Computed values

Ni5Si (space group Cmmm)
functional: DFT-LDA
mean atomic volume: 10.0 Å³/atom

ZnAl (space group R-3m)
functional: r2SCAN+D3(BJ)-ATM
mean atomic volume: 15.0 Å³/atom

Cr$_3$Ir (space group Pm-3n)
functional: GGA-PBEsol
mean atomic volume: 12.1 Å³/atom
lab value: volume 12.85 Å³/atom (diffraction)

TiIrGe (space group P63/mmc)
functional: DFT-LDA
mean atomic volume: 14.4 Å³/atom

ScY$_4$N$_5$ (space group I4/m)
functional: HSE
mean atomic volume: 13.9 Å³/atom

TiSeTe (space group P6$_3$mc)
functional: r2SCAN+rVV10
mean atomic volume: 25.4 Å³/atom

AcLuO$_2$Se (space group C2/m)
functional: GGA-PBEsol
mean atomic volume: 19.0 Å³/atom

Sc$_2$Au$_3$Zn (space group P-3m1)
functional: GGA-PBEsol
mean atomic volume: 17.7 Å³/atom